Relaxed structures from a DFT study of Ta on Mo's site in MoSe2 (P63/mmc)

They can include metastable forms and reference structures, such as a clean host or a free molecule. Learned potentials proposed many of the starting structures, and made any amorphous part.

A periodic cell (Mo17Se36Ta, charge +1), relaxed in r2SCAN+rVV10:
54
Lattice="9.916 0 0 4.958 8.5875 0 0 0 13.0926" pbc="T T T"
Se 1.688 0.938 1.605
Se 8.239 0.941 1.602
Se 4.965 0.956 1.622
Se 3.307 3.818 1.625
Se 6.616 3.821 1.626
Se 9.919 3.854 1.605
Se 4.964 6.683 1.627
Se 8.27 6.684 1.624
Se 11.574 6.685 1.622
Mo 3.316 1.9 3.274
Mo 6.595 1.903 3.273
Ta 9.908 1.902 3.273
Mo 4.952 4.767 3.273
Mo 8.26 4.785 3.273
Mo 11.565 4.785 3.273
Mo 6.621 7.623 3.274
Mo 9.915 7.633 3.274
Mo 13.208 7.623 3.274
Se 1.684 0.942 4.941
Se 8.239 0.944 4.943
Se 4.964 0.961 4.925
Se 3.306 3.822 4.92
Se 6.615 3.824 4.918
Se 9.918 3.858 4.94
Se 4.962 6.685 4.918
Se 8.268 6.686 4.922
Se 11.573 6.688 4.925
Se 3.306 1.902 8.158
Se 6.612 1.903 8.159
Se 9.917 1.904 8.158
Se 4.958 4.766 8.159
Se 8.264 4.766 8.158
Se 11.569 4.766 8.157
Se 6.612 7.63 8.159
Se 9.917 7.63 8.158
Se 13.222 7.629 8.158
Mo 1.658 0.959 9.813
Mo 4.963 0.959 9.813
Mo 8.269 0.959 9.813
Mo 3.31 3.821 9.813
Mo 6.616 3.821 9.813
Mo 9.921 3.821 9.812
Mo 4.963 6.684 9.812
Mo 8.268 6.684 9.812
Mo 11.574 6.684 9.812
Se 3.302 1.911 11.468
Se 6.608 1.911 11.468
Se 9.913 1.911 11.468
Se 4.955 4.773 11.467
Se 8.261 4.774 11.467
Se 11.565 4.774 11.467
Se 6.608 7.637 11.467
Se 9.914 7.636 11.467
Se 13.218 7.637 11.467

A periodic cell (Mo17Se36Ta, charge +1, atomic moments summing to 1.8 μB), relaxed in r2SCAN+rVV10 with forces of up to 0.15 eV/Å left:
54
Lattice="9.916 0 0 4.958 8.5875 0 0 0 13.0926" pbc="T T T"
Se 1.684 0.938 1.596
Se 8.239 0.941 1.603
Se 4.96 0.96 1.615
Se 3.312 3.821 1.619
Se 6.616 3.822 1.621
Se 9.916 3.861 1.599
Se 4.963 6.687 1.62
Se 8.274 6.686 1.611
Se 11.568 6.681 1.614
Mo 3.313 1.908 3.273
Mo 6.588 1.904 3.275
Ta 9.919 1.908 3.272
Mo 4.958 4.771 3.273
Mo 8.257 4.794 3.275
Mo 11.571 4.779 3.273
Mo 6.627 7.616 3.27
Mo 9.915 7.633 3.273
Mo 13.205 7.616 3.269
Se 1.688 0.935 4.946
Se 8.238 0.942 4.941
Se 4.958 0.956 4.931
Se 3.31 3.824 4.926
Se 6.618 3.821 4.925
Se 9.916 3.855 4.947
Se 4.963 6.685 4.923
Se 8.272 6.688 4.934
Se 11.573 6.682 4.93
Se 3.305 1.908 8.159
Se 6.609 1.907 8.159
Se 9.914 1.908 8.159
Se 4.956 4.77 8.159
Se 8.262 4.771 8.159
Se 11.566 4.77 8.158
Se 6.609 7.632 8.159
Se 9.914 7.633 8.16
Se 13.221 7.634 8.159
Mo 1.658 0.958 9.813
Mo 4.962 0.96 9.814
Mo 8.269 0.959 9.813
Mo 3.311 3.822 9.813
Mo 6.615 3.821 9.813
Mo 9.92 3.822 9.814
Mo 4.962 6.684 9.814
Mo 8.268 6.684 9.814
Mo 11.574 6.683 9.813
Se 3.303 1.907 11.469
Se 6.611 1.907 11.468
Se 9.915 1.906 11.468
Se 4.957 4.77 11.468
Se 8.261 4.769 11.468
Se 11.569 4.77 11.468
Se 6.61 7.633 11.468
Se 9.916 7.631 11.467
Se 13.219 7.632 11.468

A periodic cell (Mo17Se36Ta, charge -1), relaxed in r2SCAN+rVV10:
54
Lattice="9.916 0 0 4.958 8.5875 0 0 0 13.0926" pbc="T T T"
Se 1.681 0.939 1.581
Se 8.237 0.94 1.582
Se 4.961 0.954 1.593
Se 3.304 3.816 1.607
Se 6.614 3.818 1.606
Se 9.917 3.852 1.58
Se 4.96 6.681 1.606
Se 8.265 6.681 1.604
Se 11.57 6.682 1.595
Mo 3.318 1.897 3.257
Mo 6.589 1.9 3.257
Ta 9.911 1.903 3.26
Mo 4.955 4.767 3.257
Mo 8.257 4.778 3.258
Mo 11.566 4.784 3.257
Mo 6.615 7.621 3.259
Mo 9.915 7.631 3.257
Mo 13.206 7.616 3.258
Se 1.685 0.938 4.937
Se 8.236 0.938 4.934
Se 4.961 0.953 4.921
Se 3.305 3.816 4.907
Se 6.612 3.817 4.909
Se 9.918 3.849 4.936
Se 4.96 6.679 4.91
Se 8.268 6.681 4.912
Se 11.569 6.682 4.919
Se 3.305 1.908 8.147
Se 6.61 1.908 8.147
Se 9.915 1.907 8.145
Se 4.957 4.77 8.146
Se 8.261 4.77 8.147
Se 11.569 4.77 8.146
Se 6.609 7.631 8.147
Se 9.915 7.633 8.147
Se 13.221 7.632 8.146
Mo 1.657 0.957 9.805
Mo 4.963 0.958 9.806
Mo 8.268 0.958 9.805
Mo 3.31 3.82 9.806
Mo 6.614 3.82 9.806
Mo 9.921 3.82 9.805
Mo 4.962 6.682 9.806
Mo 8.267 6.682 9.806
Mo 11.573 6.683 9.806
Se 3.304 1.906 11.465
Se 6.612 1.907 11.465
Se 9.916 1.907 11.465
Se 4.958 4.769 11.467
Se 8.263 4.769 11.465
Se 11.568 4.769 11.465
Se 6.61 7.632 11.465
Se 9.916 7.631 11.465
Se 13.221 7.632 11.465

A periodic cell (Mo17Se36Ta, atomic moments summing to 0.9 μB), relaxed in r2SCAN+rVV10:
54
Lattice="9.916 0 0 4.958 8.5875 0 0 0 13.0926" pbc="T T T"
Se 1.686 0.941 1.6
Se 8.239 0.943 1.6
Se 4.964 0.958 1.615
Se 3.306 3.82 1.623
Se 6.615 3.822 1.624
Se 9.919 3.855 1.6
Se 4.963 6.684 1.624
Se 8.269 6.686 1.621
Se 11.572 6.687 1.616
Mo 3.318 1.9 3.273
Mo 6.593 1.904 3.273
Ta 9.91 1.904 3.272
Mo 4.954 4.768 3.273
Mo 8.26 4.784 3.272
Mo 11.567 4.786 3.272
Mo 6.62 7.623 3.273
Mo 9.915 7.634 3.273
Mo 13.209 7.622 3.273
Se 1.685 0.941 4.944
Se 8.239 0.942 4.945
Se 4.964 0.958 4.93
Se 3.306 3.82 4.921
Se 6.616 3.822 4.921
Se 9.919 3.855 4.944
Se 4.963 6.684 4.921
Se 8.269 6.685 4.924
Se 11.573 6.686 4.929
Se 3.305 1.906 8.156
Se 6.611 1.906 8.156
Se 9.916 1.906 8.156
Se 4.957 4.769 8.156
Se 8.263 4.769 8.156
Se 11.568 4.769 8.156
Se 6.61 7.632 8.157
Se 9.916 7.632 8.156
Se 13.221 7.632 8.156
Mo 1.657 0.959 9.813
Mo 4.963 0.959 9.813
Mo 8.268 0.959 9.813
Mo 3.31 3.821 9.813
Mo 6.615 3.821 9.813
Mo 9.921 3.821 9.813
Mo 4.962 6.683 9.813
Mo 8.268 6.683 9.813
Mo 11.573 6.684 9.813
Se 3.304 1.909 11.471
Se 6.61 1.909 11.47
Se 9.915 1.909 11.471
Se 4.956 4.771 11.471
Se 8.262 4.772 11.47
Se 11.567 4.772 11.47
Se 6.609 7.634 11.47
Se 9.915 7.634 11.47
Se 13.22 7.634 11.47

A periodic cell (Mo37Se76Ta, charge +1), relaxed in r2SCAN+rVV10:
114
Lattice="-11.5687 -8.5875 0 -13.2214 5.725 0 -6.6107 0 -13.0926" pbc="T T T"
Se -16.493 -7.65 -11.482
Se -24.78 -4.773 -11.472
Se -21.478 -4.771 -11.467
Se -14.878 -4.774 -11.466
Se -18.178 -4.732 -11.483
Se -26.425 -1.914 -11.47
Se -23.13 -1.909 -11.471
Se -19.834 -1.889 -11.471
Se -16.525 -1.892 -11.471
Se -13.229 -1.913 -11.473
Se -9.929 -1.917 -11.471
Se -11.581 0.949 -11.471
Se -8.292 0.938 -11.486
Se -24.795 0.95 -11.471
Se -21.487 0.963 -11.471
Se -18.181 0.965 -11.472
Se -14.873 0.955 -11.475
Se -19.832 3.825 -11.466
Se -16.514 3.81 -11.469
Ta -18.177 -6.677 -9.815
Mo -14.846 -6.686 -9.813
Mo -26.43 -3.823 -9.814
Mo -23.127 -3.819 -9.815
Mo -19.836 -3.787 -9.815
Mo -16.519 -3.788 -9.814
Mo -13.227 -3.82 -9.814
Mo -24.779 -0.955 -9.814
Mo -11.58 -0.959 -9.816
Mo -8.284 -0.969 -9.816
Mo -21.487 -0.941 -9.815
Mo -18.178 -0.939 -9.815
Mo -14.871 -0.946 -9.815
Mo -23.146 1.903 -9.815
Mo -19.833 1.92 -9.815
Mo -16.521 1.905 -9.815
Mo -13.226 1.909 -9.816
Mo -9.939 1.902 -9.816
Mo -18.16 4.756 -9.814
Se -21.48 -4.774 -8.165
Se -14.88 -4.774 -8.163
Se -11.575 -4.776 -8.158
Se -26.427 -1.916 -8.159
Se -23.131 -1.91 -8.159
Se -19.835 -1.891 -8.161
Se -16.527 -1.893 -8.159
Se -13.23 -1.914 -8.157
Se -9.932 -1.918 -8.16
Se -11.583 0.948 -8.16
Se -21.489 0.962 -8.159
Se -18.182 0.964 -8.159
Se -14.875 0.954 -8.156
Se -19.835 3.823 -8.164
Se -16.515 3.809 -8.16
Se -13.213 3.813 -8.158
Se -16.497 -7.65 -8.146
Se -18.181 -4.735 -8.147
Se -8.297 0.936 -8.146
Se -18.177 -6.678 -4.932
Se -14.872 -6.678 -4.931
Se -11.567 -6.677 -4.93
Se -23.135 -3.815 -4.93
Se -19.83 -3.816 -4.93
Se -16.525 -3.816 -4.931
Se -13.219 -3.815 -4.93
Se -9.914 -3.815 -4.93
Se -21.482 -0.953 -4.931
Se -18.177 -0.953 -4.931
Se -14.871 -0.953 -4.93
Se -11.566 -0.952 -4.93
Se -8.261 -0.952 -4.931
Se -4.956 -0.952 -4.931
Se -19.829 1.91 -4.931
Se -16.524 1.91 -4.931
Se -13.219 1.91 -4.93
Se -9.914 1.91 -4.93
Se -14.872 4.773 -4.931
Mo -13.221 -7.633 -3.273
Mo -21.485 -4.77 -3.273
Mo -18.18 -4.771 -3.273
Mo -14.874 -4.771 -3.273
Mo -11.569 -4.771 -3.272
Mo -8.263 -4.771 -3.273
Mo -23.137 -1.907 -3.273
Mo -19.832 -1.909 -3.273
Mo -16.527 -1.909 -3.273
Mo -13.221 -1.909 -3.272
Mo -9.915 -1.908 -3.273
Mo -6.61 -1.909 -3.273
Mo -18.179 0.954 -3.274
Mo -14.874 0.953 -3.272
Mo -11.569 0.954 -3.271
Mo -8.264 0.955 -3.273
Mo -4.958 0.954 -3.273
Mo -16.527 3.817 -3.273
Mo -13.222 3.817 -3.273
Se -14.874 -6.679 -1.614
Se -11.569 -6.679 -1.613
Se -23.139 -3.816 -1.614
Se -19.833 -3.816 -1.614
Se -16.527 -3.817 -1.614
Se -13.222 -3.817 -1.614
Se -9.916 -3.817 -1.614
Se -6.611 -3.817 -1.614
Se -21.485 -0.954 -1.614
Se -18.18 -0.954 -1.615
Se -14.875 -0.955 -1.614
Se -11.569 -0.955 -1.614
Se -8.263 -0.954 -1.615
Se -4.958 -0.954 -1.614
Se -16.527 1.908 -1.615
Se -13.223 1.909 -1.614
Se -9.917 1.909 -1.614
Se -6.611 1.908 -1.614
Se -14.875 4.771 -1.614

A periodic cell (Mo37Se76Ta, atomic moments summing to 0.9 μB), relaxed in r2SCAN+rVV10:
114
Lattice="-11.5687 -8.5875 0 -13.2214 5.725 0 -6.6107 0 -13.0926" pbc="T T T"
Se -16.495 -7.649 -11.485
Se -24.781 -4.773 -11.474
Se -21.479 -4.771 -11.469
Se -14.877 -4.773 -11.468
Se -18.178 -4.734 -11.486
Se -26.427 -1.914 -11.473
Se -23.13 -1.908 -11.473
Se -19.833 -1.891 -11.473
Se -16.525 -1.894 -11.474
Se -13.228 -1.912 -11.474
Se -9.928 -1.916 -11.473
Se -11.58 0.949 -11.474
Se -8.292 0.937 -11.488
Se -24.795 0.95 -11.473
Se -21.487 0.962 -11.473
Se -18.18 0.964 -11.473
Se -14.873 0.955 -11.476
Se -19.832 3.823 -11.469
Se -16.515 3.811 -11.473
Ta -18.178 -6.677 -9.815
Mo -14.847 -6.684 -9.814
Mo -26.43 -3.822 -9.815
Mo -23.13 -3.817 -9.815
Mo -19.838 -3.79 -9.815
Mo -16.518 -3.79 -9.815
Mo -13.224 -3.819 -9.815
Mo -24.78 -0.956 -9.815
Mo -11.579 -0.959 -9.816
Mo -8.281 -0.97 -9.816
Mo -21.485 -0.941 -9.815
Mo -18.178 -0.94 -9.815
Mo -14.872 -0.947 -9.815
Mo -23.146 1.905 -9.815
Mo -19.832 1.917 -9.815
Mo -16.52 1.906 -9.815
Mo -13.225 1.908 -9.816
Mo -9.938 1.904 -9.816
Mo -18.162 4.755 -9.815
Se -21.48 -4.772 -8.163
Se -14.878 -4.773 -8.161
Se -11.574 -4.775 -8.157
Se -26.428 -1.914 -8.157
Se -23.13 -1.909 -8.158
Se -19.834 -1.892 -8.158
Se -16.526 -1.894 -8.157
Se -13.228 -1.912 -8.156
Se -9.929 -1.916 -8.158
Se -11.581 0.949 -8.158
Se -21.488 0.962 -8.158
Se -18.18 0.964 -8.158
Se -14.873 0.955 -8.155
Se -19.833 3.822 -8.162
Se -16.515 3.81 -8.158
Se -13.213 3.814 -8.157
Se -16.496 -7.65 -8.145
Se -18.179 -4.735 -8.145
Se -8.294 0.937 -8.144
Se -18.178 -6.678 -4.933
Se -14.873 -6.678 -4.932
Se -11.568 -6.678 -4.931
Se -23.136 -3.815 -4.932
Se -19.831 -3.816 -4.932
Se -16.526 -3.816 -4.932
Se -13.22 -3.816 -4.932
Se -9.915 -3.816 -4.932
Se -21.483 -0.953 -4.932
Se -18.178 -0.954 -4.932
Se -14.872 -0.954 -4.932
Se -11.567 -0.953 -4.932
Se -8.262 -0.953 -4.932
Se -4.957 -0.953 -4.932
Se -19.83 1.91 -4.932
Se -16.525 1.909 -4.932
Se -13.22 1.91 -4.931
Se -9.915 1.91 -4.932
Se -14.873 4.772 -4.932
Mo -13.221 -7.633 -3.272
Mo -21.485 -4.77 -3.272
Mo -18.179 -4.771 -3.273
Mo -14.874 -4.771 -3.272
Mo -11.568 -4.771 -3.272
Mo -8.263 -4.771 -3.273
Mo -23.137 -1.908 -3.272
Mo -19.832 -1.908 -3.273
Mo -16.527 -1.909 -3.273
Mo -13.221 -1.909 -3.272
Mo -9.915 -1.908 -3.272
Mo -6.61 -1.909 -3.273
Mo -18.179 0.954 -3.273
Mo -14.874 0.954 -3.272
Mo -11.569 0.954 -3.272
Mo -8.263 0.955 -3.273
Mo -4.958 0.954 -3.273
Mo -16.527 3.817 -3.273
Mo -13.221 3.817 -3.272
Se -14.874 -6.679 -1.613
Se -11.569 -6.679 -1.611
Se -23.138 -3.816 -1.612
Se -19.832 -3.816 -1.613
Se -16.527 -3.817 -1.612
Se -13.221 -3.817 -1.612
Se -9.915 -3.816 -1.612
Se -6.61 -3.817 -1.613
Se -21.484 -0.953 -1.612
Se -18.179 -0.954 -1.613
Se -14.874 -0.954 -1.613
Se -11.568 -0.954 -1.612
Se -8.263 -0.954 -1.613
Se -4.958 -0.954 -1.613
Se -16.527 1.909 -1.613
Se -13.221 1.909 -1.612
Se -9.916 1.909 -1.613
Se -6.61 1.909 -1.613
Se -14.874 4.771 -1.613

A periodic cell (Mo37Se76Ta, charge -1), relaxed in r2SCAN+rVV10:
114
Lattice="-11.5687 -8.5875 0 -13.2214 5.725 0 -6.6107 0 -13.0926" pbc="T T T"
Se -16.5 -7.651 -11.495
Se -24.785 -4.775 -11.48
Se -21.483 -4.773 -11.476
Se -14.878 -4.775 -11.476
Se -18.181 -4.74 -11.495
Se -26.433 -1.915 -11.481
Se -23.133 -1.91 -11.48
Se -19.834 -1.899 -11.48
Se -16.528 -1.9 -11.481
Se -13.228 -1.913 -11.48
Se -9.927 -1.916 -11.481
Se -24.796 0.948 -11.48
Se -11.578 0.949 -11.481
Se -8.293 0.936 -11.497
Se -21.489 0.959 -11.479
Se -18.181 0.959 -11.479
Se -14.875 0.953 -11.482
Se -19.834 3.818 -11.476
Se -16.52 3.81 -11.48
Ta -18.18 -6.679 -9.82
Mo -14.853 -6.683 -9.82
Mo -26.434 -3.822 -9.82
Mo -23.136 -3.817 -9.82
Mo -19.842 -3.797 -9.82
Mo -16.519 -3.797 -9.82
Mo -13.224 -3.819 -9.82
Mo -24.784 -0.96 -9.82
Mo -14.877 -0.95 -9.82
Mo -11.579 -0.959 -9.82
Mo -8.278 -0.973 -9.82
Mo -21.484 -0.946 -9.82
Mo -18.179 -0.945 -9.82
Mo -23.148 1.905 -9.82
Mo -19.834 1.91 -9.82
Mo -16.522 1.906 -9.82
Mo -13.225 1.904 -9.82
Mo -9.937 1.906 -9.82
Mo -18.168 4.752 -9.82
Se -21.483 -4.773 -8.164
Se -14.878 -4.774 -8.164
Se -11.574 -4.777 -8.161
Se -26.433 -1.914 -8.16
Se -23.133 -1.91 -8.161
Se -19.834 -1.899 -8.16
Se -16.528 -1.9 -8.159
Se -13.228 -1.913 -8.161
Se -9.927 -1.916 -8.16
Se -11.578 0.949 -8.159
Se -21.489 0.959 -8.161
Se -18.181 0.96 -8.161
Se -14.875 0.953 -8.159
Se -19.834 3.818 -8.164
Se -16.52 3.811 -8.16
Se -13.217 3.812 -8.161
Se -16.5 -7.651 -8.145
Se -18.181 -4.739 -8.145
Se -8.293 0.936 -8.143
Se -18.179 -6.679 -4.936
Se -14.873 -6.678 -4.934
Se -11.568 -6.678 -4.933
Se -23.137 -3.816 -4.934
Se -19.833 -3.816 -4.934
Se -16.526 -3.816 -4.935
Se -13.22 -3.816 -4.934
Se -9.916 -3.816 -4.934
Se -21.484 -0.954 -4.934
Se -18.179 -0.954 -4.934
Se -14.873 -0.954 -4.934
Se -11.568 -0.954 -4.934
Se -8.262 -0.954 -4.934
Se -4.958 -0.954 -4.934
Se -19.831 1.909 -4.934
Se -16.526 1.909 -4.934
Se -13.221 1.909 -4.934
Se -9.916 1.91 -4.934
Se -14.874 4.772 -4.934
Mo -13.221 -7.633 -3.272
Mo -21.485 -4.77 -3.273
Mo -18.179 -4.771 -3.275
Mo -14.874 -4.77 -3.273
Mo -11.568 -4.77 -3.272
Mo -8.263 -4.771 -3.274
Mo -23.137 -1.908 -3.272
Mo -19.832 -1.908 -3.273
Mo -16.526 -1.908 -3.274
Mo -13.221 -1.908 -3.273
Mo -9.915 -1.908 -3.273
Mo -6.61 -1.909 -3.273
Mo -18.179 0.954 -3.273
Mo -14.874 0.954 -3.273
Mo -11.568 0.954 -3.274
Mo -8.263 0.954 -3.274
Mo -4.957 0.955 -3.274
Mo -16.526 3.817 -3.273
Mo -13.221 3.817 -3.274
Se -14.874 -6.678 -1.612
Se -11.568 -6.678 -1.61
Se -23.137 -3.816 -1.612
Se -19.831 -3.816 -1.612
Se -16.526 -3.816 -1.612
Se -13.221 -3.816 -1.612
Se -9.914 -3.816 -1.612
Se -6.61 -3.816 -1.612
Se -21.483 -0.953 -1.612
Se -18.178 -0.954 -1.612
Se -14.873 -0.954 -1.613
Se -11.567 -0.953 -1.612
Se -8.262 -0.953 -1.613
Se -4.957 -0.953 -1.612
Se -16.526 1.909 -1.612
Se -13.22 1.909 -1.612
Se -9.915 1.909 -1.613
Se -6.61 1.909 -1.614
Se -14.873 4.771 -1.612

A periodic cell (Mo17Se36Ta, charge +1), relaxed in HSE06:
54
Lattice="9.916 0 0 4.958 8.5875 0 0 0 13.0926" pbc="T T T"
Se 1.687 0.937 1.627
Se 8.238 0.94 1.624
Se 4.964 0.955 1.643
Se 3.305 3.817 1.647
Se 6.615 3.82 1.648
Se 9.918 3.853 1.626
Se 4.963 6.682 1.649
Se 8.269 6.683 1.645
Se 11.573 6.684 1.643
Mo 3.316 1.9 3.274
Mo 6.595 1.903 3.273
Ta 9.908 1.902 3.273
Mo 4.952 4.767 3.273
Mo 8.26 4.786 3.273
Mo 11.565 4.785 3.273
Mo 6.621 7.623 3.274
Mo 9.915 7.633 3.274
Mo 13.208 7.623 3.274
Se 1.683 0.941 4.92
Se 8.238 0.943 4.921
Se 4.963 0.96 4.903
Se 3.304 3.821 4.899
Se 6.614 3.823 4.897
Se 9.917 3.857 4.918
Se 4.961 6.684 4.897
Se 8.267 6.685 4.901
Se 11.571 6.687 4.903
Se 3.307 1.903 8.18
Se 6.613 1.904 8.18
Se 9.918 1.905 8.179
Se 4.96 4.767 8.18
Se 8.265 4.767 8.18
Se 11.57 4.767 8.179
Se 6.613 7.631 8.181
Se 9.918 7.631 8.18
Se 13.223 7.63 8.18
Mo 1.658 0.959 9.813
Mo 4.963 0.959 9.813
Mo 8.269 0.959 9.813
Mo 3.31 3.821 9.813
Mo 6.616 3.821 9.813
Mo 9.921 3.821 9.812
Mo 4.963 6.684 9.812
Mo 8.268 6.684 9.812
Mo 11.574 6.684 9.812
Se 3.304 1.912 11.447
Se 6.609 1.912 11.446
Se 9.915 1.913 11.447
Se 4.956 4.774 11.446
Se 8.262 4.775 11.445
Se 11.566 4.775 11.446
Se 6.609 7.638 11.446
Se 9.915 7.637 11.446
Se 13.219 7.638 11.446

A periodic cell (Mo17Se36Ta, net moment 1 μB), relaxed in HSE06:
54
Lattice="9.916 0 0 4.958 8.5875 0 0 0 13.0926" pbc="T T T"
Se 1.685 0.94 1.622
Se 8.237 0.942 1.621
Se 4.963 0.957 1.637
Se 3.305 3.819 1.645
Se 6.614 3.821 1.645
Se 9.918 3.854 1.622
Se 4.962 6.683 1.646
Se 8.268 6.684 1.642
Se 11.571 6.686 1.637
Mo 3.318 1.9 3.273
Mo 6.593 1.904 3.273
Ta 9.91 1.904 3.272
Mo 4.954 4.769 3.273
Mo 8.26 4.785 3.272
Mo 11.567 4.786 3.272
Mo 6.62 7.624 3.273
Mo 9.916 7.634 3.273
Mo 13.209 7.622 3.273
Se 1.684 0.94 4.923
Se 8.238 0.941 4.923
Se 4.963 0.957 4.908
Se 3.305 3.819 4.9
Se 6.615 3.821 4.899
Se 9.918 3.854 4.922
Se 4.961 6.683 4.899
Se 8.268 6.684 4.903
Se 11.571 6.686 4.907
Se 3.306 1.907 8.178
Se 6.612 1.907 8.178
Se 9.917 1.907 8.177
Se 4.959 4.77 8.177
Se 8.264 4.769 8.178
Se 11.57 4.77 8.177
Se 6.612 7.633 8.178
Se 9.917 7.633 8.178
Se 13.223 7.633 8.178
Mo 1.657 0.959 9.813
Mo 4.963 0.959 9.813
Mo 8.268 0.959 9.813
Mo 3.31 3.821 9.813
Mo 6.615 3.821 9.813
Mo 9.921 3.821 9.813
Mo 4.962 6.683 9.813
Mo 8.268 6.683 9.813
Mo 11.573 6.683 9.813
Se 3.305 1.91 11.449
Se 6.611 1.91 11.449
Se 9.916 1.91 11.45
Se 4.957 4.772 11.449
Se 8.263 4.773 11.448
Se 11.568 4.773 11.449
Se 6.61 7.635 11.449
Se 9.916 7.635 11.449
Se 13.221 7.635 11.449

A periodic cell (Mo17Se36Ta, charge -1), relaxed in HSE06:
54
Lattice="9.916 0 0 4.958 8.5875 0 0 0 13.0926" pbc="T T T"
Se 1.68 0.938 1.602
Se 8.236 0.939 1.604
Se 4.96 0.953 1.614
Se 3.303 3.815 1.628
Se 6.612 3.817 1.627
Se 9.915 3.851 1.602
Se 4.959 6.68 1.628
Se 8.264 6.68 1.626
Se 11.568 6.681 1.616
Mo 3.318 1.897 3.257
Mo 6.589 1.901 3.257
Ta 9.911 1.903 3.26
Mo 4.955 4.767 3.257
Mo 8.257 4.778 3.258
Mo 11.567 4.784 3.257
Mo 6.616 7.622 3.259
Mo 9.915 7.631 3.257
Mo 13.206 7.616 3.258
Se 1.684 0.936 4.916
Se 8.235 0.936 4.912
Se 4.96 0.952 4.9
Se 3.304 3.815 4.886
Se 6.611 3.817 4.888
Se 9.917 3.849 4.914
Se 4.958 6.678 4.888
Se 8.266 6.68 4.89
Se 11.568 6.681 4.898
Se 3.307 1.909 8.168
Se 6.611 1.909 8.168
Se 9.917 1.909 8.167
Se 4.958 4.771 8.168
Se 8.263 4.771 8.168
Se 11.57 4.771 8.168
Se 6.611 7.632 8.168
Se 9.916 7.634 8.168
Se 13.223 7.633 8.168
Mo 1.657 0.957 9.805
Mo 4.962 0.958 9.806
Mo 8.268 0.958 9.805
Mo 3.31 3.82 9.806
Mo 6.614 3.82 9.806
Mo 9.92 3.82 9.805
Mo 4.962 6.681 9.806
Mo 8.267 6.682 9.806
Mo 11.573 6.682 9.806
Se 3.305 1.907 11.444
Se 6.613 1.908 11.444
Se 9.917 1.908 11.443
Se 4.959 4.77 11.445
Se 8.264 4.77 11.443
Se 11.569 4.77 11.443
Se 6.611 7.633 11.443
Se 9.917 7.632 11.444
Se 13.223 7.633 11.443

A periodic cell (Mo17Se36Ta, charge +1, net moment 2 μB), relaxed in HSE06:
54
Lattice="9.916 0 0 4.958 8.5875 0 0 0 13.0926" pbc="T T T"
Se 1.688 0.93 1.612
Se 8.235 0.937 1.627
Se 4.954 0.956 1.631
Se 3.315 3.821 1.636
Se 6.617 3.818 1.64
Se 9.912 3.862 1.616
Se 4.963 6.687 1.638
Se 8.278 6.687 1.619
Se 11.563 6.675 1.631
Mo 3.314 1.915 3.272
Mo 6.576 1.904 3.275
Ta 9.932 1.914 3.272
Mo 4.963 4.774 3.272
Mo 8.252 4.809 3.274
Mo 11.578 4.776 3.272
Mo 6.637 7.604 3.27
Mo 9.914 7.633 3.272
Mo 13.199 7.606 3.269
Se 1.689 0.932 4.929
Se 8.233 0.94 4.916
Se 4.951 0.956 4.913
Se 3.312 3.825 4.908
Se 6.618 3.821 4.905
Se 9.911 3.862 4.929
Se 4.96 6.687 4.904
Se 8.275 6.691 4.925
Se 11.566 6.678 4.912
Se 3.307 1.907 8.181
Se 6.61 1.907 8.181
Se 9.916 1.907 8.181
Se 4.959 4.769 8.181
Se 8.264 4.77 8.181
Se 11.568 4.769 8.18
Se 6.611 7.631 8.181
Se 9.916 7.633 8.182
Se 13.223 7.633 8.181
Mo 1.657 0.958 9.813
Mo 4.962 0.959 9.815
Mo 8.268 0.959 9.814
Mo 3.31 3.821 9.814
Mo 6.615 3.82 9.813
Mo 9.92 3.822 9.814
Mo 4.962 6.684 9.814
Mo 8.268 6.684 9.814
Mo 11.573 6.683 9.813
Se 3.303 1.909 11.448
Se 6.611 1.91 11.447
Se 9.915 1.909 11.447
Se 4.957 4.772 11.447
Se 8.262 4.772 11.447
Se 11.569 4.773 11.447
Se 6.611 7.635 11.447
Se 9.916 7.634 11.447
Se 13.219 7.634 11.447

A periodic cell (Mo17Se36Ta, charge +1), relaxed in DD-RSH-CAM with forces of up to 0.10 eV/Å left:
54
Lattice="9.916 0 0 4.958 8.5875 0 0 0 13.0926" pbc="T T T"
Se 1.687 0.938 1.626
Se 8.238 0.94 1.623
Se 4.964 0.956 1.642
Se 3.305 3.817 1.646
Se 6.615 3.82 1.647
Se 9.918 3.853 1.626
Se 4.963 6.682 1.648
Se 8.269 6.683 1.644
Se 11.573 6.684 1.642
Mo 3.316 1.9 3.274
Mo 6.595 1.903 3.273
Ta 9.908 1.902 3.273
Mo 4.952 4.767 3.273
Mo 8.26 4.786 3.273
Mo 11.565 4.785 3.273
Mo 6.621 7.623 3.274
Mo 9.915 7.633 3.274
Mo 13.208 7.622 3.274
Se 1.683 0.941 4.92
Se 8.238 0.943 4.922
Se 4.963 0.96 4.904
Se 3.304 3.821 4.9
Se 6.614 3.823 4.898
Se 9.917 3.858 4.919
Se 4.961 6.684 4.897
Se 8.267 6.686 4.902
Se 11.572 6.687 4.904
Se 3.307 1.903 8.179
Se 6.613 1.904 8.179
Se 9.918 1.905 8.178
Se 4.959 4.767 8.18
Se 8.265 4.767 8.179
Se 11.57 4.767 8.178
Se 6.613 7.631 8.18
Se 9.918 7.63 8.179
Se 13.223 7.63 8.179
Mo 1.658 0.959 9.813
Mo 4.963 0.959 9.813
Mo 8.269 0.959 9.813
Mo 3.31 3.821 9.813
Mo 6.616 3.821 9.813
Mo 9.921 3.821 9.812
Mo 4.963 6.684 9.812
Mo 8.268 6.684 9.812
Mo 11.574 6.684 9.812
Se 3.304 1.912 11.447
Se 6.609 1.912 11.447
Se 9.914 1.912 11.447
Se 4.956 4.774 11.447
Se 8.262 4.775 11.446
Se 11.566 4.775 11.447
Se 6.609 7.638 11.447
Se 9.915 7.637 11.446
Se 13.219 7.638 11.446
